rigid-ion Morse (force field) gives argutite (GeO2) (+2.4% equibiaxial strain in (001), other strain components zero) (remark: without LO-TO splitting) an ω_max(Γ) of 914 cm⁻¹. Experiment gives unstrained GeO2 (rutile, P42/mnm) a highest zone-centre phonon of 870 cm⁻¹ (single crystal, nonpolarized backscattering Raman).
SevenNet-l3i5 (machine-learned potential) gives MnNb2O6 (P42/mnm) (remark: without LO-TO splitting) an ω_max(Γ) of 820 cm⁻¹.
LAK predicts that rock salt TaC (remark: without LO-TO splitting) has an ω_max(Γ) of 530 cm⁻¹.
DFT (LDA) predicts that orthorhombic GeSi5 (Imm2) (remark: without LO-TO splitting) has an ω_max(Γ) of 511 cm⁻¹.
DFT (r2SCAN) predicts that a sheet of B2PN (-1.5% biaxial strain in its plane) (remark: without LO-TO splitting) has an ω_max(Γ) of 1321 cm⁻¹.
PET-OMAD-S (machine-learned potential) predicts that rhombohedral Hf5CN4 (R-3m) (remark: without LO-TO splitting) has an ω_max(Γ) of 632 cm⁻¹.
PET-OMAD-S+D3(BJ) (machine-learned potential) predicts that trigonal Ga8N5P3 (P3m1) (remark: without LO-TO splitting) has an ω_max(Γ) of 662 cm⁻¹.
MACE-MPA-0+D3(BJ) (machine-learned potential) predicts that orthorhombic ordered Mg0.25Cd0.25Zn0.5O (Amm2) (remark: without LO-TO splitting) has an ω_max(Γ) of 565 cm⁻¹.
DFT (LDA) predicts that NaCu2 (Fd-3m) (remark: without LO-TO splitting) has an ω_max(Γ) of 272 cm⁻¹.
PW91 gives tetragonal ordered Sn0.75Ge0.25 (P-4m2) (-1.6% (001) biaxial strain) (remark: without LO-TO splitting) an ω_max(Γ) of 204 cm⁻¹.
MACE-MPA-0 (machine-learned potential) predicts that Pd4GeGa (P-6m2) (remark: without LO-TO splitting) has an ω_max(Γ) of 210 cm⁻¹.
PET-MAD-S 1.6 (machine-learned potential) predicts that tetragonal Zr2Nb3C2N3 (I4mm) (remark: without LO-TO splitting) has an ω_max(Γ) of 604 cm⁻¹.
DFT-PBE gives Mg2SiO4 (Fd-3m) (+5.4% shear strain between [001] and [110]) (remark: without LO-TO splitting) an ω_max(Γ) of 801 cm⁻¹. Measurements on unstrained Mg2SiO4 (spinel, Fd-3m) find a highest zone-centre phonon of 837 cm⁻¹ (powder, micro-Raman).
DFT-PBEsol gives trigonal LaScO3 (P3m1) (remark: without LO-TO splitting) an ω_max(Γ) of 576 cm⁻¹.
optB88-vdW predicts that hexagonal TaSnS4 (P-6m2) (remark: without LO-TO splitting) has an ω_max(Γ) of 381 cm⁻¹.
SevenNet-0 (machine-learned potential) gives tetragonal ordered Hf0.5Zr0.5CO4 (I-4m2) (remark: without LO-TO splitting) an ω_max(Γ) of 912 cm⁻¹.